Crystal	Symmetry	Case	Functional	Computed electronic band gap [eV]	experiment
MoVTe4	Pmma	sheet, 1 layer	rev-vdW-DF2	0.00	-
NbSnS4	P2/m	sheet, 1 layer	PBE+D3(BJ)	0.00	-
triclinic ordered Sb$_{2}$Se$_{1.5}$Te$_{1.5}$	P$\bar{1}$, No. 2	(110)-oriented surface, 7.0 Å thick film	PBE	0.68	bulk Sb2Se1.5Te1.5 (alloy): optical gap 0.09 eV (optical properties)
cuprite (Cu$_{2}$O)	-	(111)-oriented surface, 4.9 Å thick film	revPBE	0.81	bulk Cu2O (cuprite, Pn-3m): band gap 2.0 eV
trigonal ScGaAlN$_{3}$	P3m1, No. 156	(11$\bar{2}$0)-oriented surface, 8.1 Å thick film	HSE03	2.68	-
orthorhombic HInO$_{2}$	Pmn2$_{1}$, No. 31	(100)-oriented surface, 6.7 Å thick film	HSE06@PBE	3.13	HInO2 (Pmn21): optical gap 3.7 eV (at an unstated temperature, by diffuse reflectance, on a powder)
rhombohedral ordered Sr$_{0.25}$Ca$_{0.75}$O	R$\bar{3}$m, No. 166	-	PBEsol	3.35	-
tetragonal CsSnI$_{2}$Cl	P4/mmm, No. 123	-	HSE06	0.89	-
3R-WS2	R3m	-	HSE06@PBE	1.53	optical gap 2.07 eV (3R)
K2AgAuO4	P-1	-	r2SCAN	0.58	-
Rh	-	(110) surface slab, approximately 13 Å thick	PBE	0.00	-
Ti2IrNiGe2	Pmn21	-	PBEsol	0.00	-
tetragonal RbNaHI	P4mm, No. 99	-	AM05	3.47	-
zinc-blende SnC	-	(110)-oriented surface, H-terminated 10.7 Å slab	HSE06@PBE	2.48	-
AlGaN2	P3m1	(11-20) surface, 9.5 Å film	GLLB-SC	4.24	-
tetragonal LaNbO$_{4}$	I4$_{1}$/a, No. 88	(001)-oriented surface, 8.6 Å thick film	PBE0@PBE	6.69	LaNbO4 (C2/c): optical gap 4.35 eV (from a fit that allows for excitons, at an unstated temperature, by diffuse reflectance, on a powder)
orthorhombic GeSe	-	freestanding sheet, 2-layer slab	HSE06	1.52	GeSe (Pnma): band gap 1.26 eV (nanostructure, 4 layers, diffuse reflectance)
Mn2VPO7	Cm	-	HSE03	1.56	-
wurtzite BeO	P6$_{3}$mc, No. 186	(11$\bar{2}$0)-oriented surface, 10.8 Å thick film	PBEsol	6.11	bulk BeO (P63mc): band gap 10.6 eV
rhombohedral Al$_{4}$P$_{2}$AsSb	R3m, No. 160	-	HSEsol	0.81	-
orthorhombic In$_{3}$GaSb$_{2}$P$_{2}$	Amm2, No. 38	-	WC	0.00	-
chalcopyrite CuAlSe$_{2}$	I$\bar{4}$2d, No. 122	(110)-oriented surface, 4.0 Å thick film	PBE	2.49	bulk CuAlSe2 (chalcopyrite, I-42d): band gap 2.7 eV (298 K)
B1 LiH	-	-	PBE+D3(BJ)	2.92	-
monoclinic Ge$_{3}$SnSi$_{2}$N$_{8}$	Pm, No. 6	-	r2SCAN0	4.75	-